Simulation summary

crystal & space group & system & method & remark & result & observed \\
\hline
RuAgF6 & R-3 & +2.4% uniaxial strain along [0001] & PBEsol0 & - & calculated band gap 3.04 eV & - \\
ZnP$_{2}$ & R3m & - & HSE06 hybrid DFT & doubtful: it includes the strain energy of another functional's geometry & energy of formation 0.22 eV per atom & ZnP2 (phase not stated): formation enthalpy = -101.7 kJ/mol (298 K) \\
CaCoPdGe2 & I-4m2 & - & DFT-LDA & - & calculated band gap 0.00 eV & - \\
Cu$_{2}$BiSbS$_{2}$Cl$_{4}$ & Amm2 & - & rSCAN & doubtful: it includes the strain energy of another functional's geometry & energy of formation -0.69 eV per atom & - \\
AuTlI$_{4}$ & C2/m & - & rev-vdW-DF2 & - & volume 39.3 Å³ per atom & - \\
TiMo2S2Se4 & P3m1 & at 0.5 GPa & rVV10 & - & calculated band gap 0.00 eV & - \\
Zr$_{2}$TaS$_{5}$Te & Cm & -0.5% biaxial strain in the (001) plane & HSE06+D3(BJ) & doubtful & density of states within about 0.2 eV of the Fermi level 0.308 states/eV per atom & - \\
YNiLi & Pmma & - & TM & - & volume 20.1 Å³ per atom & - \\
C$_{26}$H$_{16}$O$_{2}$ & P2/c & - & rVV10 & - & volume 9.3 Å³ per atom & - \\
Ti$_{2}$TaMoGeSi & Pm & +1.2% shear strain between [001] and [010] & MS0 & - & calculated band gap 0.00 eV & - \\
SrCu$_{6}$F$_{8}$ & R$\bar{3}$ & +2.25% biaxial strain in the (0001) plane & GW (G0W0@PBEsol) & - & calculated band gap 1.36 eV & - \\
Ni$_{5}$Ge & C2/m & on the lattice of Pd5Ge & PBEsol+DMFT & - & largest lasting moment of a d shell in the paramagnet 0.541 μB; largest instantaneous moment of a d shell 1.045 μB; mass enhancement of the quasiparticles 2.809 & - \\
ordered SnZrSe$_{3.5}$Te$_{0.5}$ & Pm & - & HSE06+D3(BJ) & - & calculated band gap 0.00 eV & - \\
ordered CuBS$_{0.5}$Se$_{1.5}$ & Pc & - & MACE-MPA-0+D3(BJ) (machine-learned potential) & - & bulk modulus 102 GPa & - \\
CoGa$_{2}$O$_{6}$ & Pnnm & spins alternating (001) planes & r2SCAN meta-GGA & - & volume 10.2 Å³ per atom & - \\
AgCu & P2$_{1}$/m & -1.5% uniaxial strain along [001] & r2SCAN meta-GGA & - & density of states within about 0.2 eV of the Fermi level 0.301 states/eV per atom; energy relative to the unstrained cell 0.975 meV/atom; uniaxial stress, positive in tension -1.179 GPa & - \\
CrFe$_{3}$Se$_{4}$ & P$\bar{4}$3m & - & optB88-vdW & - & net moment 0.96 μB per atom & - \\
Y$_{4}$Al$_{3}$N$_{7}$ & R3m & - & DFT (PBEsol) & - & volume 11.7 Å³ per atom & - \\
Rb$_{2}$TeBr$_{2}$Cl$_{2}$I$_{2}$ & C2/m & -1.5% uniaxial strain along [010] & DFT (PBEsol) & - & hole mass (harmonic mean over directions) 1.043 m_e; energy relative to the unstrained cell 0.332 meV/atom; uniaxial stress, positive in tension -0.165 GPa & - \\
Ac$_{2}$HfN$_{2}$S$_{2}$ & I4/mmm & - & HSE06 hybrid DFT & - & calculated band gap 1.98 eV & - \\
KH2OCl & Pmma & - & MACE-MPA-0+D3(BJ) (machine-learned potential) & - & energy of formation -1.60 eV per atom & - \\
Nb10Pb7 & P-31m & - & PET-OMat-S (machine-learned potential) & - & shear modulus (Hill average) 32.70 GPa; Young's modulus (Hill average) 88.03 GPa; elastic constant C11 156.8 GPa; elastic constant C12 90.71 GPa; elastic constant C13 70.29 GPa; elastic constant C33 107.9 GPa & - \\
Sc4Pt3Zn & P4/mmm & -0.8% biaxial strain in the (001) plane & r2SCAN meta-GGA & - & strain normal to the (001) plane 0.719 % & - \\
Nb$_{3}$Se & Pm$\bar{3}$n & - & DFT (PBEsol) & - & density of states within about 0.2 eV of the Fermi level 0.556 states/eV per atom; shear modulus (Hill average) 82.79 GPa; Young's modulus (Hill average) 215.3 GPa; elastic constant C11 289.2 GPa; elastic constant C12 125.0 GPa; elastic constant C44 83.26 GPa & - \\
V$_{2}$B & I4/mcm & at 10 GPa & DFT-LDA & - & volume 9.7 Å³ per atom & - \\
ordered SnS$_{0.2}$Te$_{0.8}$ & Imm2 & at 2 GPa & DFT (PBEsol) & - & longest distance from S to its first shell of neighbours 2.835 Å; change in volume -4.261 % & - \\
Hf$_{2}$Mn$_{3}$Fe & R$\bar{3}$m & +2.25% biaxial strain in the (10-10) plane & SevenNet-l3i5 (machine-learned potential) & - & volume 14.5 Å³ per atom & - \\
C$_{8}$H$_{20}$AuF$_{6}$N$_{4}$P & C2/m & at 4 GPa & SevenNet-l3i5+D3(BJ) (machine-learned potential) & - & volume 7.9 Å³ per atom & C8H20AuF6N4P (C2/m) at ambient pressure: volume = 9.40 Å³/atom (90 K, diffraction) \\
Ga$_{2}$S$_{2}$Te & I4$_{1}$md & -1% biaxial strain in the (110) plane & r2SCAN meta-GGA & - & mean electron mass 0.42 electron masses & - \\
Ti$_{3}$MoSi$_{4}$ & Pmmm & +3% biaxial strain in the (001) plane, other dimensions held & HSE06 hybrid DFT & - & calculated band gap 0.00 eV & - \\
TiV$_{3}$Co$_{8}$ & P$\bar{4}$m2 & - & PET-OMat-S (machine-learned potential) & - & volume 11.7 Å³ per atom & - \\
Cu2LaYS4 & I-4m2 & - & DFT (PBEsol) & - & hole mass (harmonic mean over directions) 0.842 m_e & - \\